Calculated properties

formula & symmetry & system & functional & remark & ionization potential [eV] & experimental value \\
\hline
Sc2SiO5 & C2/c & (20-1) surface & DFT-r2SCAN & - & 6.71 & - \\
Ag3PS4 & Pmn21 & (010) surface & DFT-r2SCAN & - & 5.67 & - \\
Zr3Ge2O10 & I41/a & (001) surface & DFT-r2SCAN & - & 7.82 & - \\
CsRbAl6O4N4 (010) surface & C222 & - & r2SCAN+rVV10 & - & 1.25 & - \\
CaBiZnVO6 (20-1) surface & P2_1/m & - & DFT-r2SCAN & - & 6.07 & - \\
TlBiS2 (0001) surface & P6_3/mmc & - & DFT-r2SCAN & - & 4.48 & - \\
AgCdAsS3 (001) surface & P4_322 & - & DFT-r2SCAN & - & 5.08 & - \\
SrLaPSe (110) surface & P4/mmm & - & DFT-r2SCAN & - & 3.75 & - \\
Nb4O5 (201) surface & P4_2/nmc & - & DFT-r2SCAN & - & 3.91 & - \\
zinc-blende MnTe (110) surface & - & - & r2SCAN+rVV10 & - & 5.81 & MnTe (P63mc): ionisation energy = 5 eV (film, UPS work function plus XPS valence-band maximum) \\
MoO3 (11-20) surface & R3c & - & r2SCAN+U & - & 8.42 & MoO3 (Pnma): ionisation energy = 9.5 eV \\
Na3MgAlSnO6 & C2 & (10-1) surface & DFT-r2SCAN & - & 5.08 & - \\
SrCu2GeSe4 (001) surface & I-42m & - & DFT-r2SCAN & - & 5.14 & - \\
Bi2TiO5 (310) surface & Cmc2_1 & - & DFT-r2SCAN & - & 7.01 & - \\
NaLu2CuSe4 (001) surface & P2/m & - & r2SCAN+rVV10 & - & 5.36 & - \\
Ra(NO3)2 (011) surface & P-1 & - & r2SCAN+rVV10 & - & 7.03 & - \\
orthorhombic KSCN (112) surface & - & - & DFT-r2SCAN & - & 5.62 & - \\
BaSrBiInO6 (010) surface & Pc & - & DFT-r2SCAN & - & 5.89 & - \\
BaCa6O(PO4)4 (11-20) surface & R-3m & - & DFT-r2SCAN & - & 3.77 & - \\
NdCuO3 (111) surface & Pbcm & - & DFT-r2SCAN & 4f levels left out & 5.85 & - \\
Si2(CN2)N2 & Aea2 & (100) surface & r2SCAN+rVV10 & - & 6.80 & - \\
MgAl4As4Te (010) surface & Pmn2_1 & - & r2SCAN+rVV10 & - & 5.03 & - \\
Tl3PaF8 (111) surface & Pm-3m & - & DFT-r2SCAN & - & 7.44 & - \\
HgIn2SnS6 & I41/amd & (001) surface & r2SCAN+rVV10 & - & 6.17 & - \\
LaB3O6 (001) surface & C2/c & - & DFT-r2SCAN & - & 6.53 & - \\
LaWN3 (010) surface & Pna2_1 & - & DFT-r2SCAN & - & 5.22 & - \\
Cu2HfI6 (100) surface & P2_1/c & - & r2SCAN+rVV10 & - & 5.70 & - \\
RbW2O6F (001) surface & C2 & - & r2SCAN+rVV10 & - & 7.22 & - \\
4H-InN (11-20) surface & P6_3mc & - & r2SCAN+rVV10 & - & 5.44 & - \\
ST12 Ge (101) surface & - & - & DFT-r2SCAN & - & 5.13 & Ge (Fd-3m): ionisation energy = 4.8 eV (300 K, photoelectric threshold) \\
Cs2P2S6 (110) surface & Immm & - & DFT-r2SCAN & - & 5.29 & - \\
Zn2InNbN4 (001) surface & I-42m & - & r2SCAN+rVV10 & - & 5.00 & - \\